{"formula": "rock salt yttrium monoselenide", "sg": "Fm-3m", "case": "(001) biaxial strain, ε = +2%", "xc": "DFT-r2SCAN", "mean density of states in a window of roughly ±0.2 eV centred on E_F [states/eV per atom]": 0.506, "Fermi velocity averaged over the Fermi surface [10⁵ m/s]": 8.261, "isotropically averaged Drude plasma energy [eV]": 6.273, "intraband plasma energy for polarisation parallel to the basal plane [eV]": 6.207, "c-axis Drude plasma frequency [eV]": 6.404, "direction-averaged ρλ [10⁻¹⁶ Ω m²]": 10.96}
{"formula": "B11 ZrAg", "xc": "DFT-PBEsol", "mean density of states in a window of roughly ±0.2 eV centred on E_F [states/eV per atom]": 0.556, "Fermi velocity averaged over the Fermi surface [10⁵ m/s]": 5.025, "isotropically averaged Drude plasma energy [eV]": 4.635, "intraband plasma energy for polarisation parallel to the basal plane [eV]": 4.746, "c-axis Drude plasma frequency [eV]": 4.402, "direction-averaged ρλ [10⁻¹⁶ Ω m²]": 12.48}
{"formula": "Mo", "sg": "Im-3m", "case": "+1.5% shear strain between [001] and [110]", "xc": "WC", "mean density of states in a window of roughly ±0.2 eV centred on E_F [states/eV per atom]": 0.625, "Fermi velocity averaged over the Fermi surface [10⁵ m/s]": 7.918, "isotropically averaged Drude plasma energy [eV]": 8.755, "direction-averaged ρλ [10⁻¹⁶ Ω m²]": 5.936, "shear stress τ [GPa]": 1.714, "expt.": "Mo (Im-3m): product of resistivity and mean free path 6.2 10⁻¹⁶ Ω m² (film, 295 K, by Fuchs' model, Fuchs-Sondheimer fit of resistivity against thickness); unstrained Mo (Im-3m): plasma energy 7.5 eV"}
{"formula": "HfTi2N3", "sg": "I4/mmm", "xc": "optB88-vdW", "mean density of states in a window of roughly ±0.2 eV centred on E_F [states/eV per atom]": 0.362}